How well do first-principles methods describe C6H10N20O6 (P-1)?

Volume. In the lab it is 9.89 Å³/atom (173 K, diffraction). Calculations give 9.51 Å³/atom with r2SCAN+rVV10.